Relaxed structures from a DFT study of Au on Zn's site in ZnO (P63mc)

They can include metastable forms and reference structures, such as a clean host or a free molecule. Learned potentials proposed many of the starting structures, and made any amorphous part.

A periodic cell (AuO36Zn35, charge +1), relaxed in HSE06 with forces of up to 0.27 eV/Å left:
72
Lattice="9.7064 0 0 4.8532 8.406 0 0 0 10.4233" pbc="T T T"
Zn 3.195 1.871 0.009
Zn 11.307 4.63 0.008
Zn 8.035 4.686 0.007
Zn 6.46 7.414 0.008
Zn 9.69 7.46 -0.001
Au 9.353 1.662 0.294
O 6.579 1.878 1.926
O 13.007 7.555 1.925
O 3.324 1.891 1.969
O 4.882 4.683 1.968
O 8.123 4.694 1.977
O 11.392 4.731 1.969
O 6.512 7.484 1.977
O 9.744 7.49 1.971
O 9.932 1.996 2.167
Zn 4.932 0.951 2.585
Zn 3.267 3.751 2.621
Zn 6.502 3.758 2.59
Zn 4.891 6.549 2.59
Zn 8.127 6.557 2.624
Zn 11.382 6.592 2.585
Zn 1.798 0.9 2.67
Zn 8.138 0.959 2.697
Zn 9.771 3.904 2.671
O 1.669 0.929 4.617
O 4.878 0.946 4.556
O 8.124 0.952 4.622
O 3.248 3.741 4.596
O 6.494 3.757 4.56
O 9.73 3.781 4.617
O 4.885 6.545 4.56
O 8.111 6.549 4.594
O 11.348 6.551 4.557
Zn 3.277 1.88 5.239
Zn 6.469 1.902 5.18
Zn 9.776 1.907 5.181
Zn 4.872 4.679 5.196
Zn 8.098 4.687 5.232
Zn 11.357 4.697 5.239
Zn 6.492 7.469 5.232
Zn 9.734 7.486 5.196
Zn 12.972 7.45 5.18
O 6.423 1.88 7.146
O 12.93 7.42 7.146
O 3.205 1.852 7.218
O 9.706 1.865 7.155
O 11.298 4.647 7.218
O 4.839 4.659 7.174
O 8.084 4.657 7.211
O 6.46 7.47 7.211
O 9.702 7.467 7.175
Zn 8.063 0.916 7.575
Zn 1.578 0.931 7.823
Zn 4.834 0.921 7.799
Zn 3.228 3.729 7.809
Zn 6.453 3.734 7.8
Zn 9.687 3.698 7.824
Zn 4.845 6.519 7.8
Zn 8.088 6.534 7.801
Zn 11.305 6.523 7.798
O 7.954 0.854 9.534
O 1.564 0.896 9.834
O 4.798 0.918 9.786
O 3.206 3.717 9.79
O 6.446 3.729 9.785
O 9.648 3.706 9.833
O 4.836 6.517 9.785
O 8.08 6.531 9.786
O 11.284 6.495 9.785
Zn 6.391 1.872 10.364
Zn 4.82 4.649 10.418
Zn 12.906 7.396 10.364

A periodic cell (AuO36Zn35, charge +1), relaxed in DD-RSH-CAM with forces of up to 0.24 eV/Å left:
72
Lattice="9.7064 0 0 4.8532 8.406 0 0 0 10.4233" pbc="T T T"
Zn 3.24 1.892 0.023
Zn 8.017 4.688 0.021
Zn 11.348 4.658 0.023
Zn 6.452 7.397 0.022
Zn 9.686 7.457 0.002
Au 9.382 1.678 0.276
O 6.553 1.873 1.939
O 12.991 7.536 1.938
O 3.312 1.891 1.977
O 4.88 4.683 1.97
O 8.119 4.689 1.981
O 11.386 4.721 1.977
O 6.505 7.484 1.981
O 9.738 7.487 1.975
O 9.902 1.981 2.166
Zn 4.919 0.947 2.591
Zn 6.497 3.749 2.594
Zn 3.267 3.751 2.627
Zn 4.881 6.55 2.594
Zn 8.122 6.554 2.62
Zn 11.371 6.584 2.592
Zn 1.767 0.911 2.665
Zn 8.12 0.949 2.681
Zn 9.764 3.875 2.667
O 1.669 0.926 4.62
O 4.878 0.941 4.563
O 8.114 0.947 4.616
O 3.252 3.743 4.6
O 6.492 3.753 4.564
O 9.727 3.782 4.622
O 4.88 6.544 4.564
O 8.109 6.548 4.591
O 11.345 6.552 4.563
Zn 3.278 1.879 5.229
Zn 6.468 1.897 5.185
Zn 9.763 1.899 5.16
Zn 4.874 4.68 5.201
Zn 8.093 4.688 5.225
Zn 11.357 4.698 5.23
Zn 6.49 7.464 5.225
Zn 9.729 7.483 5.201
Zn 12.968 7.452 5.185
O 9.702 1.863 7.14
O 3.214 1.858 7.209
O 6.425 1.878 7.15
O 4.841 4.66 7.181
O 8.078 4.659 7.207
O 11.307 4.652 7.21
O 12.93 7.423 7.15
O 6.459 7.463 7.207
O 9.7 7.466 7.182
Zn 8.06 0.915 7.603
Zn 1.584 0.931 7.761
Zn 4.836 0.921 7.803
Zn 3.23 3.73 7.808
Zn 6.452 3.73 7.803
Zn 9.689 3.704 7.763
Zn 4.841 6.52 7.803
Zn 8.087 6.534 7.805
Zn 11.306 6.525 7.802
O 7.97 0.864 9.558
O 1.625 0.882 9.796
O 4.809 0.917 9.792
O 3.22 3.725 9.795
O 6.45 3.723 9.791
O 9.667 3.76 9.798
O 4.834 6.523 9.79
O 8.072 6.526 9.792
O 11.29 6.505 9.791
Zn 6.412 1.861 10.376
Zn 4.835 4.657 10.42
Zn 12.908 7.421 10.375
